Simulation summary

PBEsol0 predicts that ZrTi2Si3O12 (space group P1) has a theoretical band gap of 6.49 eV. PBE gives the (110) surface plane of bcc In (thickness t = 10.7 Å) a theoretical band gap of 0.00 eV. Experimentally, bulk In (I4/mmm) has a band gap of 0 eV (a metal, no gap). HSE06@PBE predicts that GaTeCl (space group Pnnm) has a theoretical band gap of 3.02 eV. LDA+SOC gives a 2D slab of ZrSeTe (space group R3m) (1L) (remark: doubtful: the gap is so narrow that the bands may be crossed or inverted) a theoretical band gap of 0.13 eV. PBE gives the (11-20) surface plane of tantalum niobium silicide (TaNbSi) (space group P3m1) (thickness t = 5.0 Å) a theoretical band gap of 0.00 eV. rev-vdW-DF2 predicts that the (010) surface plane of intermetallic Ag2CuSn (space group P2_1/m) (thickness t = 4.6 Å) has a theoretical band gap of 0.00 eV. PBE+D3 predicts that the (11-20) surface plane of gallium aluminum arsenide (GaAlAs2) (space group P3m1) (thickness t = 4.0 Å) has a theoretical band gap of 1.96 eV. PBEsol predicts that the (001) surface of CdSe2O5 (space group C2/c) (10.4 Å film) has a theoretical band gap of 3.15 eV. PBE0@PBE gives strontium zirconium oxide (SrZrO3) (space group Imma) a theoretical band gap of 6.25 eV. PBEsol predicts that Cs2Cd2Cl3Br3 (space group P-6m2) has a theoretical band gap of 3.01 eV. PBE0@PBE predicts that the (11-20) surface of CdZnTe2 (space group R3m) (8.9 Å film) has a theoretical band gap of 3.10 eV. PBE gives rock-salt ZnO (space group Fm-3m) a theoretical band gap of 0.77 eV. As measured, ZnO (phase not stated) has a band gap of 3.37 eV (bulk literature value). HSE06@PBE predicts that a 2D slab of Ge2BiSb3Te8 (space group Pm) (1L) has a theoretical band gap of 0.69 eV. r²SCAN gives Al2InGa3Sb6 (space group C2) a theoretical band gap of 0.00 eV. HSEsol predicts that the (10-10) surface plane of wurtzite InN (thickness t = 6.2 Å) has a theoretical band gap of 1.34 eV. As measured, bulk InN (P63mc) has a band gap of 0.7 eV (300 K, direct). PBE0@PBE gives a (110) film of BN (about 8 Å thick) a theoretical band gap of 4.60 eV. HSE06 predicts that K2PdAs2 (space group Cmcm) has a theoretical band gap of 1.55 eV. rev-vdW-DF2 gives a 2D slab of SnBiSbTe4 (space group R3m) (1L) a theoretical band gap of 0.70 eV. HSE06@PBE predicts that LaTaO4 (space group C2/m) has a theoretical band gap of 5.52 eV. PBE gives the (11-20) surface plane of gallium aluminum carbide (Ga2Al2C3) (space group R-3m) (thickness t = 8.4 Å) a theoretical band gap of 0.85 eV. HSE06@PBE gives ellisite (Tl3AsS3) a theoretical band gap of 1.61 eV. optB86b-vdW gives a 2D slab of Sn2S3Se (space group Cm) (3-layer stack) a theoretical band gap of 0.89 eV. HSE03 predicts that InB3P2Sb2 (space group R3m) has a theoretical band gap of 0.51 eV. HSE06 gives the (11-20) surface of Ga5P4As (space group R3m) (7.8 Å film) a theoretical band gap of 1.80 eV. Measurements on bulk Ga5P4As (alloy, F-43m) find a band gap of 2.2 eV (300 K).